Simulation summary

HSEsol run on MgHfF6 (Fm-3m) finished: calculated min. direct gap = 9.79 eV, ρ_calc = 4.24 g/cc, signed distance to the hull of all other phases (positive above) = -22 meV/atom
HSE06 run on hexagonal gallium telluride finished: calculated min. direct gap = 1.58 eV, bandgap calculated with spin–orbit coupling (SOC) = 1.04 eV; vs experiment: GaTe (P63/mmc): smallest direct gap = 1.45 eV (film, optical transmission)
HSE06+D3 run on α-beryllium chloride finished: calculated band gap = 7.9 eV
r²SCAN run on Ta3VP4 (Pmm2), (013) surface plane finished: E_surf = 2.4 J m⁻²
r²SCAN run on MgPd6O8 (Fm-3m) finished: formation energy = -0.9 eV per atom
r²SCAN run on CaYO2 (P4/mmm) finished: formation energy = -3.1 eV per atom
r²SCAN run on W2Tc3 (P4_2/mnm) finished: calculated band gap = 0.0 eV; vs experiment: band gap = 0 eV (CrFe type (tP30), a metal, no gap)
r²SCAN run on TlBa2TaO6 (R-3) finished: net spin moment = 0.0 μB/atom
r²SCAN run on TaSiAs (P4/nmm) finished: ρ_calc = 9.78 g/cc, signed distance to the hull of all other phases (positive above) = -50 meV/atom, cohesive energy of the solid = 5.68 eV per atom, total DOS at the Fermi energy = 0.24 per eV per atom
an optimally tuned hybrid with spin-orbit coupling run on Li3In3SiTe4Se4 (P2) finished: calculated band gap = 3.0 eV
r²SCAN run on CaPbMg14Te16 (P-4m2) finished: V/N = 35 A^3/atom
r2SCAN+rVV10 run on K7Sc15S18 (R-3) finished: V/N = 25 A^3/atom
r2SCAN+rVV10 run on CsPt4Ge3 (P4/mmm) finished: ρ_calc = 10.96 g/cc, signed distance to the hull of all other phases (positive above) = 17 meV/atom, cohesive energy of the solid = 5.12 eV per atom, total DOS at the Fermi energy = 0.46 per eV per atom
r²SCAN run on Mg2Ru3Al2 (I4/mmm), (001) surface finished: E_surf = 0.6 J m⁻²
r²SCAN run on PdPtHg2 (Cmcm), (010) surface plane finished: work function φ = 4.8 eV
r²SCAN run on ZrRe2 (R-3m) finished: ρ_calc = 14.77 g/cc, signed distance to the hull of all other phases (positive above) = 14 meV/atom, cohesive energy of the solid = 7.32 eV per atom, total DOS at the Fermi energy = 0.93 per eV per atom
r²SCAN run on ThCo2CAs (Cmcm) finished: max. atomic moment = 0.96 Bohr magnetons, saturation magnetisation μ_0M_s = 0.00 T, abs((N_↑ − N_↓)/(N_↑ + N_↓)) at EF = 0.00 %, magnetic energy difference ΔE = E_other − EFM (lowest-energy other order) = -13 meV per magnetic atom
HSE06 with spin-orbit coupling run on Bi4GeTe7 (P-3m1) finished: Eg(HSE06) − Eg(HSE06+SOC) = 0.95 eV
r²SCAN run on Li3Mg2NbO6 (Fddd) finished: V/N = 9 A^3/atom
GW (G0W0@r2SCAN) run on defect chalcopyrite zinc gallium selenide (I-4), start: r²SCAN finished: calculated band gap = 3.0 eV; vs experiment: band gap = 2.47 eV (powder, 295 K, diffuse reflectance)
LDA run on PdIn (Pm-3m), (111) surface finished: E_surf = 1.2 J m⁻²
r²SCAN run on ZrTiN2 (P6_3/mmc) finished: ρ_calc = 6.46 g/cc, signed distance to the hull of all other phases (positive above) = 53 meV/atom, cohesive energy of the solid = 6.88 eV per atom, total DOS at the Fermi energy = 0.23 per eV per atom
HSE06 run on Sc3AlO6 (R-3) finished: formation energy = -3.6 eV per atom
r2SCAN+rVV10 run on Y2MgTe4 (Pnma), neutral Y vacancy finished: change in total cell magnetization due to one vacancy = 1.71 Bohr magnetons